Calculated properties

When Co3GaAl2In in C2/m is calculated with SevenNet-l3i5 (machine-learned potential), the shear modulus (Hill average) is 56.09 GPa, the Young's modulus (Hill average) is 149.3 GPa, the highest zone-centre vibration of the computed cell is 349.4 cm⁻¹, the energy of mixing from Co3GaAl3 and Co3GaIn3 in the R-3m structure is 29.45 meV/atom, the Poisson's ratio (Hill average) is 0.331 and the longitudinal speed of sound in a polycrystal is 5.655 km/s.
When Co2AgCu4 in R3m is calculated with PET-OMat-S (machine-learned potential), the shear modulus (Hill average) is 48.20 GPa, the Young's modulus (Hill average) is 129.9 GPa, the elastic constant C11 is 237.8 GPa, the elastic constant C12 is 119.7 GPa, the elastic constant C13 is 83.91 GPa and the elastic constant C33 is 232.9 GPa.
We ran PET-OMat-S (machine-learned potential) on TaVGe in Imma and found that its shear modulus (Hill average) is 77.03 GPa, its Young's modulus (Hill average) is 203.0 GPa, its Poisson's ratio (Hill average) is 0.318, its longitudinal speed of sound in a polycrystal is 5.120 km/s, its transverse speed of sound in a polycrystal is 2.647 km/s and its elastic Debye temperature is 355.1 K.
When Nb5Ru in P4/mmm is calculated with PET-OMat-S (machine-learned potential), the shear modulus (Hill average) is 43.74 GPa, the Young's modulus (Hill average) is 122.0 GPa, the elastic constant C11 is 278.9 GPa, the elastic constant C12 is 160.9 GPa, the elastic constant C13 is 140.6 GPa and the elastic constant C33 is 286.9 GPa.
When PbBiSbO6 in P312 is calculated with MACE-MPA-0 (machine-learned potential), the shear modulus (Hill average) is 36.86 GPa, the Young's modulus (Hill average) is 95.84 GPa, the highest zone-centre vibration of the computed cell is 588.0 cm⁻¹, the energy of mixing from PbSb2O6 and PbBi2O6 in the P-31m structure is 4.144 meV/atom, the Poisson's ratio (Hill average) is 0.300 and the longitudinal speed of sound in a polycrystal is 4.213 km/s.
We ran MACE-MPA-0 (machine-learned potential) on MgNi6P4 in P-6m2 and found that its shear modulus (Hill average) is 51.83 GPa, its Young's modulus (Hill average) is 139.3 GPa, its elastic constant C11 is 236.9 GPa, its elastic constant C12 is 104.8 GPa, its elastic constant C13 is 110.7 GPa and its elastic constant C33 is 210.0 GPa.
We ran DFT (PBEsol) on CsKSiF6 in F-43m and found that its shear modulus (Hill average) is 6.09 GPa, its Young's modulus (Hill average) is 16.54 GPa, its highest zone-centre vibration of the computed cell is 713.1 cm⁻¹, its energy of mixing from K2SiF6 and Cs2SiF6 in the Fm-3m structure is 17.10 meV/atom and its longitudinal speed of sound in a polycrystal is 2.879 km/s.
When ordered Cs0.25Li0.75Ta0.75Nb0.25S3 in R-3 is calculated with MACE-MPA-0 (machine-learned potential), the shear modulus (Hill average) is 32.99 GPa, the Young's modulus (Hill average) is 83.95 GPa, the highest zone-centre vibration of the computed cell is 395.3 cm⁻¹, the Poisson's ratio (Hill average) is 0.272, the longitudinal speed of sound in a polycrystal is 4.716 km/s and the transverse speed of sound in a polycrystal is 2.638 km/s.
When GaAl2B2N5 in Imm2 is calculated with DFT (PBEsol), the shear modulus (Hill average) is 160.5 GPa, the Young's modulus (Hill average) is 396.1 GPa, the Poisson's ratio (Hill average) is 0.234, the Vickers hardness (empirical estimate) is 24.24 GPa and the longitudinal speed of sound in a polycrystal is 10.55 km/s.
We ran PET-OMAD-S (machine-learned potential) on MgPd2In in P4/mmm and found that its shear modulus (Hill average) is 30.43 GPa, its Young's modulus (Hill average) is 83.89 GPa, its Poisson's ratio (Hill average) is 0.378, its longitudinal speed of sound in a polycrystal is 4.167 km/s, its transverse speed of sound in a polycrystal is 1.843 km/s and its elastic Debye temperature is 244.2 K.
We ran rev-vdW-DF2 on NiC2N2S2 in C2/m and found that its shear modulus (Hill average) is 13.12 GPa, its Young's modulus (Hill average) is 34.17 GPa, its largest spin moment on one atom is 1.282 μB and its Poisson's ratio (Hill average) is 0.302. When it is measured, the ordered moment is 1.75 μB (for Ni, at 1.5 K, by neutron diffraction, on a powder).
We ran DFT (PBEsol) on SrPb5Te6 in P-31m and found that its shear modulus (Hill average) is 19.64 GPa, its Young's modulus (Hill average) is 50.89 GPa, its highest zone-centre vibration of the computed cell is 128.4 cm⁻¹, its energy of mixing from SrTe and PbTe in the P63/mmc structure is 2.351 meV/atom, its Poisson's ratio (Hill average) is 0.295 and its longitudinal speed of sound in a polycrystal is 2.978 km/s.
We ran MACE-MPA-0 (machine-learned potential) on Ba5TaNb3O15 in P3m1 and found that its shear modulus (Hill average) is 52.09 GPa, its Young's modulus (Hill average) is 134.8 GPa, its highest zone-centre vibration of the computed cell is 809.4 cm⁻¹, its energy of mixing from Ba5Ta4O15 and Ba5Nb4O15 in the P-3m1 structure is -3.363 meV/atom, its Poisson's ratio (Hill average) is 0.294 and its longitudinal speed of sound in a polycrystal is 5.287 km/s.
When Cu3Au2Sn in C2 is calculated with PET-OMAD-S (machine-learned potential), the shear modulus (Hill average) is 26.21 GPa, the Young's modulus (Hill average) is 73.68 GPa, the highest zone-centre vibration of the computed cell is 191.5 cm⁻¹, the energy of mixing from Au5Sn and Cu5Sn in the R32 structure is -4.055 meV/atom, the Poisson's ratio (Hill average) is 0.406 and the longitudinal speed of sound in a polycrystal is 3.567 km/s.
When TiTa5Ni2 in P-4m2 is calculated with PET-OMat-S (machine-learned potential), the shear modulus (Hill average) is 77.96 GPa, the Young's modulus (Hill average) is 204.2 GPa, the elastic constant C11 is 336.6 GPa, the elastic constant C12 is 101.5 GPa, the elastic constant C13 is 101.9 GPa and the elastic constant C33 is 323.5 GPa.
We ran PET-OMat-S (machine-learned potential) on ZrFeH in Pmma and found that its shear modulus (Hill average) is 41.64 GPa, its Young's modulus (Hill average) is 112.8 GPa, its Poisson's ratio (Hill average) is 0.354, its longitudinal speed of sound in a polycrystal is 5.093 km/s, its transverse speed of sound in a polycrystal is 2.418 km/s and its elastic Debye temperature is 358.7 K.
We ran Stillinger-Weber (force field) on Cd2HgSeTe2 in Cmc21 and found that its shear modulus (Hill average) is 19.98 GPa, its Young's modulus (Hill average) is 52.26 GPa, its Poisson's ratio (Hill average) is 0.308, its longitudinal speed of sound in a polycrystal is 3.300 km/s, its transverse speed of sound in a polycrystal is 1.738 km/s and its elastic Debye temperature is 182.6 K.
When Gd2ZrO5 in Cmcm is calculated with rigid-ion Morse (force field), the shear modulus (Hill average) is 44.84 GPa, the Young's modulus (Hill average) is 119.3 GPa, the Poisson's ratio (Hill average) is 0.331, the longitudinal speed of sound in a polycrystal is 5.355 km/s, the transverse speed of sound in a polycrystal is 2.693 km/s and the elastic Debye temperature is 354.6 K.
We ran DFT (PBEsol) on Na2LiAu3C6 in R32 and found that its shear modulus (Hill average) is 19.06 GPa, its Young's modulus (Hill average) is 49.23 GPa, its highest zone-centre vibration of the computed cell is 1993 cm⁻¹, its energy of mixing from LiAuC2 and NaAuC2 in the P-6m2 structure is 3.192 meV/atom and its Poisson's ratio (Hill average) is 0.292.
We ran MACE-MPA-0 (machine-learned potential) on BaSr2Pd in Cmcm and found that its shear modulus (Hill average) is 9.23 GPa, its Young's modulus (Hill average) is 23.94 GPa, its Poisson's ratio (Hill average) is 0.297, its longitudinal speed of sound in a polycrystal is 2.757 km/s, its transverse speed of sound in a polycrystal is 1.482 km/s and its elastic Debye temperature is 142.4 K.
When TiNbTa8Mo2 in P-1 is calculated with PET-OMat-S (machine-learned potential), the shear modulus (Hill average) is 46.15 GPa, the Young's modulus (Hill average) is 127.8 GPa, the highest zone-centre vibration of the computed cell is 208.6 cm⁻¹, the energy of mixing from NbTa4Mo and TiTa4Mo in the C2/m structure is 0.760 meV/atom, the Poisson's ratio (Hill average) is 0.385 and the longitudinal speed of sound in a polycrystal is 4.215 km/s.
When LaY2B6 in R-3m is calculated with PET-OMat-S (machine-learned potential), the shear modulus (Hill average) is 101.0 GPa, the Young's modulus (Hill average) is 241.9 GPa, the highest zone-centre vibration of the computed cell is 638.4 cm⁻¹, the energy of mixing from YB2 and LaB2 in the P6/mmm structure is 47.28 meV/atom, the Poisson's ratio (Hill average) is 0.198 and the longitudinal speed of sound in a polycrystal is 6.976 km/s.
We ran PET-OMat-S (machine-learned potential) on Ba4MgAgSn4 in Cm and found that its shear modulus (Hill average) is 17.78 GPa, its Young's modulus (Hill average) is 44.52 GPa, its highest zone-centre vibration of the computed cell is 219.0 cm⁻¹, its energy of mixing from Ba2AgSn2 and Ba2MgSn2 in the C2/m structure is 2.755 meV/atom, its Poisson's ratio (Hill average) is 0.252 and its longitudinal speed of sound in a polycrystal is 3.136 km/s.
When CsHSe in R3m is calculated with PET-OMat-S (machine-learned potential), the shear modulus (Hill average) is 2.88 GPa, the Young's modulus (Hill average) is 7.75 GPa, the elastic constant C11 is 15.64 GPa, the elastic constant C12 is 8.62 GPa, the elastic constant C13 is 5.59 GPa and the elastic constant C33 is 8.69 GPa.
We ran PET-OMat-S (machine-learned potential) on Mg3CuAl3Ge2 in P-62m and found that its shear modulus (Hill average) is 33.78 GPa, its Young's modulus (Hill average) is 87.17 GPa, its elastic constant C11 is 120.7 GPa, its elastic constant C12 is 57.45 GPa, its elastic constant C13 is 37.88 GPa and its elastic constant C33 is 117.8 GPa.
We ran PET-MAD-S 1.6 (machine-learned potential) on HfPtZn in Cmcm and found that its shear modulus (Hill average) is 67.62 GPa, its Young's modulus (Hill average) is 176.6 GPa, its Poisson's ratio (Hill average) is 0.306, its longitudinal speed of sound in a polycrystal is 4.121 km/s, its transverse speed of sound in a polycrystal is 2.179 km/s and its elastic Debye temperature is 281.7 K.
When Y7LuC3N in R3m is calculated with PET-MAD-S 1.6 (machine-learned potential), the shear modulus (Hill average) is 29.08 GPa, the Young's modulus (Hill average) is 74.04 GPa, the highest zone-centre vibration of the computed cell is 489.3 cm⁻¹, the energy of mixing from Y8C3N and Lu8C3N in the R-3m structure is -6.286 meV/atom, the Poisson's ratio (Hill average) is 0.273 and the longitudinal speed of sound in a polycrystal is 4.226 km/s.
When TiAl3Cu in Cm is calculated with EAM (force field), the shear modulus (Hill average) is 33.53 GPa, the Young's modulus (Hill average) is 87.88 GPa, the highest zone-centre vibration of the computed cell is 287.2 cm⁻¹, the Poisson's ratio (Hill average) is 0.310, the longitudinal speed of sound in a polycrystal is 5.535 km/s and the transverse speed of sound in a polycrystal is 2.903 km/s.
We ran PET-OMat-S (machine-learned potential) on HfZr2NbN4 in R-3m and found that its shear modulus (Hill average) is 125.7 GPa, its Young's modulus (Hill average) is 323.2 GPa, its elastic constant C11 is 406.4 GPa, its elastic constant C12 is 153.1 GPa, its elastic constant C13 is 194.6 GPa and its elastic constant C33 is 368.9 GPa.
We ran MACE-MPA-0 (machine-learned potential) on CaMgRu2O6 in P312 (remark: not the ground state) and found that its shear modulus (Hill average) is 40.84 GPa, its Young's modulus (Hill average) is 109.1 GPa, its highest zone-centre vibration of the computed cell is 616.3 cm⁻¹, its energy of mixing from CaRuO3 and MgRuO3 in the P6322 structure is 10.58 meV/atom, its Poisson's ratio (Hill average) is 0.336 and its longitudinal speed of sound in a polycrystal is 5.859 km/s.
When ordered Cd0.2Hg0.8Se0.2Te0.8 in Imm2 is calculated with Stillinger-Weber (force field), the shear modulus (Hill average) is 16.12 GPa, the Young's modulus (Hill average) is 43.09 GPa, the Poisson's ratio (Hill average) is 0.337, the longitudinal speed of sound in a polycrystal is 2.924 km/s, the transverse speed of sound in a polycrystal is 1.450 km/s and the elastic Debye temperature is 151.7 K.
When Sc3Pd2Cu in P4/mmm is calculated with SevenNet-l3i5 (machine-learned potential), the shear modulus (Hill average) is 23.16 GPa, the Young's modulus (Hill average) is 64.70 GPa, the elastic constant C11 is 140.7 GPa, the elastic constant C12 is 88.96 GPa, the elastic constant C13 is 88.55 GPa and the elastic constant C33 is 128.8 GPa.